Calculated properties

β-Nb2N, neutral vacancy on the nitrogen sublattice (V_{N}) (site 1 of 2), N-rich environment, 27 atoms per supercell; GGA-PBEsol; formation energy 3.87 eV
Ge1 Ir2 Pd2 Si1(11-20) surface (P3m1, #156), 4.1 Å thick; LDA (remark: doubtful: it includes the strain energy of another functional's geometry); surface energy 2.23 J/m²
Y2TaNbO8 (C2), neutral Y vacancy (site 1 of 2), 24-atom cell, from the pure elements; r²SCAN; formation energy 15.77 eV
Ag3 As1 O4 (P-43n, #218), tin substitutional on arsenic (Sn_{As}), 1/4 substitution; PET-OMat-S (machine-learned potential); substitution energy 0.89 eV
3C-SiC (F-43m); MEAM (force field); volume 10.4 Å³ per atom [experiment: volume = 10.35 Å³/atom (diffraction)]
Ga1 P1(110) surface, 11.6 Å thick; GGA-PBEsol; mean distance to the nearest neighbour 2.334 Å; distance between the film's outermost nuclei 10.04 Å; shortest distance between two atoms 2.317 Å
Mo4Se5S3, sheet; GGA-PBEsol; formation energy -0.81 eV per atom
Co2 Pd1 (P6_3/mmc, #194); GGA-PBEsol; net magnetic moment 1.35 μB per atom
Bi2 Ni3 Sn2(110) surface (C2/m, #12), 11.6 Å thick; r²SCAN; density of states within about 0.2 eV of the Fermi level 0.437 states/eV per atom
Nb1 Sb1 Se4 (P2/m, #10), isolated sheet, 2-layer-thick film; rVV10; theoretical band gap 0.00 eV
AuCdSn2, (10-10) film, about 12 Å thick (on the ordered crystal's own axes), with Ge for the outermost Sn; GGA-PBEsol; mean distance to the nearest neighbour 2.741 Å; height between the outermost atoms 9.477 Å; distance from a replaced site to the nearest atom of the rest of the film 2.613 Å
Mo1 S2 Te2 W1 (Cm, #8); PET-OMAD-S+D3(BJ) (machine-learned potential); formation energy -0.57 eV per atom
As4 Ba1 Cd2 O14 Sr1 (P1, #1); LDA (remark: doubtful: it includes the strain energy of another functional's geometry); energy of mixing from BaCdAs2O7 and SrCdAs2O7 in the P-1 structure 4.636 meV/atom
ordered In0.5Ga0.5Se (R3m, #160); PET-OMat-S+D3(BJ) (machine-learned potential); volume 26.9 Å³ per atom
Al1 Ga5 N6 (P3m1, #156), neutral copper in an interstitial position (Cu_{i}), cell size N_atoms = 48; GGA-PBEsol; largest shift of a host atom 0.140 Å
Ge4 S1 Se1 Te2 (P2_1/m, #11); LDA; hole mass (harmonic mean over directions) 0.141 m_e
SnMoS4 (Pmmn); PBE+D3(BJ); density of states within about 0.4 eV of the Fermi level 0.371 states/eV per atom
α′-Ag3In(111) surface (Pm-3m, #221), 4.9 Å thick; GGA-PBE; surface energy 0.56 J/m²
zinc-blende GaBi (F-43m); PBE+D4; theoretical band gap 0.00 eV
CoAl2 (P-3m1), neutral Al-on-Co antisite, 27-atom cell, Al-rich; rSCAN (remark: doubtful: it includes the strain energy of another functional's geometry); formation energy 0.02 eV
Al1 Li1 (I4_1/amd, #141), magnesium substitutional on lithium (Mg_{Li}), (001)-oriented, in-plane biaxial strain of -0.75%, 1 of 16 sites doped; GGA-PBEsol; substitution energy 0.82 eV
Mn1 Se1 (C2/m, #12), iodine substitutional on selenium (I_{Se}), (11-20)-oriented, in-plane biaxial strain of +2%, 1 of 18 sites doped; AM05 (remark: doubtful); net spin moment of the cell 0.004 μB; largest spin moment on one atom 4.082 μB
ordered BaSe0.75S0.25 (Pm-3m, #221); PET-OMat-S (machine-learned potential); bulk modulus 37 GPa
Ge1 Hf1 Ni1 Si1(010) surface (P2_1/m, #11), 3.7 Å thick; LDA; density of states within about 0.2 eV of the Fermi level 0.777 states/eV per atom
ordered Hf0.5Ti0.5O2(010) surface (Pc, #7), 14.8 Å thick; HSEsol; ionization potential 8.44 eV
Na2BrCl (P4/mmm), neutral Li interstitial, 32-atom cell, from the pure elements; PBE+D4 (remark: doubtful: it includes the strain energy of another functional's geometry); formation energy 1.63 eV
rhombohedral LiNbO3(11-20) surface (R3c, #161), 5.1 Å thick; GGA-PBE (remark: doubtful: it includes the strain energy of another functional's geometry); surface energy 0.70 J/m²
CuGaSiO4 (Cc), Pb substituting for Cu, 1 in 6; r²SCAN; theoretical widest gap near the Fermi level 0.782 eV; theoretical gap between filled and empty levels 0.000 eV
O5 Ta2(010) surface (Pmmn, #59), 6.5 Å thick; GGA-PBE; surface energy 0.71 J/m²
scrutinyite (PbO2); r²SCAN; volume 13.7 Å³ per atom [experiment: volume = 13.49 Å³/atom (diffraction)]
monoclinic GaAlO3 (C2/m); HSE06@PBE; theoretical smallest direct gap 5.364 eV [experiment: GaAlO3 (alloy, R-3c): band gap = 6.45 eV (film, XPS energy-loss onset)]
Hg2AsI (R3m), (11-20) surface, 4.5 Å film; LDA; electron affinity 3.72 eV